When orthorhombic HfZrNi₂ (#38) is calculated with SevenNet-l3i5 (machine-learned potential), the formation energy per atom is -0.50 eV/atom. When GaAl2P3 (P3m1) (-3.6% biaxial strain in the (0001) plane, other dimensions held) is calculated with GFN1-xTB (tight binding), the strain energy is 32.40 meV/atom and the half-trace of the in-plane stress tensor (compression negative) is -7.377 GPa. When Ti2MoNbRu4 (P4/mmm) is calculated with hybrid DFT (HSE06), the formation energy per atom is -0.46 eV/atom. We ran DFT (PBEsol) on tetragonal Au₂HgGeTe₄ (#121) (ε_[100] = +1%, uniaxial) and found that its theoretical band gap is 0.00 eV. We ran DFT (PBEsol) on Sc2RuAl (Fm-3m) (on the lattice of Sc2RuCo) and found that its intrinsic resistivity at 300 K is 17.3 μΩ·cm. When rhombohedral MgCd₃STe₃ (#160) is calculated with DFT (PBEsol), the electron effective mass is 0.10 m0. When tetragonal K₂WO₄ (#121) is calculated with HSE12, the V/N is 26.0 Å³/atom. When K2WO4 (C2/m) is measured, the volume is 18.36 Å³/atom (diffraction). We ran DFT (r2SCAN) on hexagonal Zr₂N₂Te (#194) (+2% biaxial strain in (0001), no Poisson relaxation) and found that its theoretical band gap is 0.00 eV. When rhombohedral LaCuSeTe (#166) is calculated with DFT (r2SCAN), the lowest optical phonon frequency at Γ (imaginary shown as negative) is 27.83 1/cm. We ran r²SCAN+D3(BJ) on rhombohedral Mg₂AlIn₃O₈ (#166) and found that its orientationally averaged effective hole mass (harmonic average) is 1.349 m0. When rhombohedral Cu₂MoBr₆ (#148) (+2.4% biaxial strain in (0001), no Poisson relaxation) is calculated with optB86b-vdW, the magnetization M is 0.22 Bohr magnetons per atom. We ran AM05 on AlSb (F-43m) (+1.5% biaxial strain in the (110) plane, other dimensions held) and found that its strain energy is 5.040 meV/atom and its half-trace of the in-plane stress tensor (compression negative) is 1.773 GPa. We ran DFT (LDA) on TiPtRu2 (P4/mmm) and found that its mean density of states in a window of roughly ±0.2 eV centred on E_F is 0.999 states/eV per atom and its ⟨v_F⟩ is 4.192 10⁵ m/s. When orthorhombic Ta₅Pt (#65) is calculated with WC, the mean density of states in a window of roughly ±0.2 eV centred on E_F is 0.763 states/eV per atom. We ran hybrid DFT (HSE06) on orthorhombic BaTiRhP₂ (#22) and found that its V/N is 20.5 Å³/atom. When rhombohedral TiMo₂Si₂C₅ (#160) (+2% equibiaxial strain in (0001)) is calculated with DFT (r2SCAN), the V/N is 12.1 Å³/atom.